1. LaMg2Zn2 (space group I4/mmm): PET-MAD-S 1.6 (machine-learned potential) average volume per atom 22.3 Å³/atom
2. Ga1 In1 Se3 Te1 Zn1 (space group P1): DFT (LDA) me* 0.11 m0
3. cadmium nitride (space group P-3m1), at the lattice parameters of Ca3N2: DFT (r2SCAN) average DOS within approximately ±0.2 eV of the Fermi level 0.097 states/eV per atom
4. Nb2 Re1 S2 Se4 (space group P3m1): rVV10 ΔHf -0.61 eV atom⁻¹
5. As2 S1 Sc3 (space group P-3m1): DFT (LDA) (remark: without LO-TO splitting) highest phonon wavenumber at q = 0 (without LO–TO splitting) 319 cm^-1
6. magnesium sulfide (space group I-4m2), at the lattice parameters of MnS: DFT (r2SCAN) maximum phonon frequency at Γ (simulation cell) 374.9 cm^-1
7. Be1 Cd2 Mg1 Se4 (space group Pm): DD-RSH-CAM calculated bandgap energy 2.80 eV
8. Si1 Ti1 Zr1 (space group I4/mmm): optB88-vdW average DOS within approximately ±0.2 eV of the Fermi level 0.957 states/eV per atom
9. La2RuPd (space group P4/mmm): hybrid DFT (HSE06) (remark: doubtful: it includes the strain energy of another functional's geometry) ΔHf -0.58 eV atom⁻¹
10. scheelite zirconium germanate, biaxially strained by -0.75% in the (001) plane: hybrid DFT (HSE06) (remark: without LO-TO splitting) highest phonon wavenumber at q = 0 (without LO–TO splitting) 819 cm^-1; vs experiment: unstrained ZrGeO4 (I41/a): highest zone-centre phonon 802 cm⁻¹ (powder, Raman spectroscopy)
11. Sb4 Se3 (space group R-3m), -2% axial strain in the [1-100] direction: DFT (LDA) calculated bandgap energy 0.00 eV
12. Ca3 O4 Zn1 (space group I4/mmm): DFT-PBEsol elastic stiffness constant C33 254.6 GPa, elastic stiffness constant C44 75.27 GPa, Hill-averaged Poisson ratio 0.249, longitudinal acoustic velocity (polycrystalline average) 7.420 km/s, shear sound speed (polycrystalline) 4.292 km/s, θD from elastic constants 609.7 K
13. Cl1 F1 N2 Th2 (space group R3m): hybrid DFT (HSE06) calculated bandgap energy 3.06 eV
14. In2AlGaAs2Sb2 (space group Pm): hybrid DFT (HSE06) calculated bandgap energy 0.53 eV
15. Cd2 Se1 Te1 (space group R3m): CHGNet 0.3.0+D3(BJ) (machine-learned potential) average volume per atom 31.4 Å³/atom
16. Mo5 Ta3 (space group P4mm): DFT-PBEsol elastic stiffness constant C33 422.4 GPa, elastic stiffness constant C44 89.97 GPa, Hill-averaged Poisson ratio 0.312, longitudinal acoustic velocity (polycrystalline average) 5.516 km/s, shear sound speed (polycrystalline) 2.882 km/s, θD from elastic constants 380.1 K
17. ZnHgSe2 (space group Cm): DFT (r2SCAN) calculated bandgap energy 0.40 eV
18. CaMg5P4 (space group P-3m1): PET-MAD-S 1.6 (machine-learned potential) minimum optical phonon frequency ω_min at the Γ point (imaginary modes negative) 89.92 cm^-1, directionally averaged lattice thermal conductivity κL at room temperature 3.559 W/mK, lattice thermal conductivity perpendicular to the c axis at room temperature 3.738 W/mK, lattice contribution to the c-axis thermal conductivity at room temperature 3.202 W/mK, average lattice thermal conductivity of the isotopically pure crystal at room temperature 3.615 W/mK
19. Pb5CdSe3Te3 (space group P3m1): DFT (LDA) average volume per atom 28.5 Å³/atom
20. In2GeS (space group R-3m): hybrid DFT (HSE06) K0 60 GPa
21. Be1 Cd4 S2 Se3 (space group R3m): hybrid DFT (HSE06) calculated lowest direct bandgap 1.682 eV
22. Ag2 Be1 Br3 I1 (space group Cm): GFN1-xTB (tight binding) me* 0.49 m0
23. Al3 B1 N1 P3 (space group Pmm2): hybrid DFT (HSE06) average volume per atom 15.5 Å³/atom
24. MgHgZn2Se4 (space group P-4m2): hybrid DFT (HSE06) calculated lowest direct bandgap 1.657 eV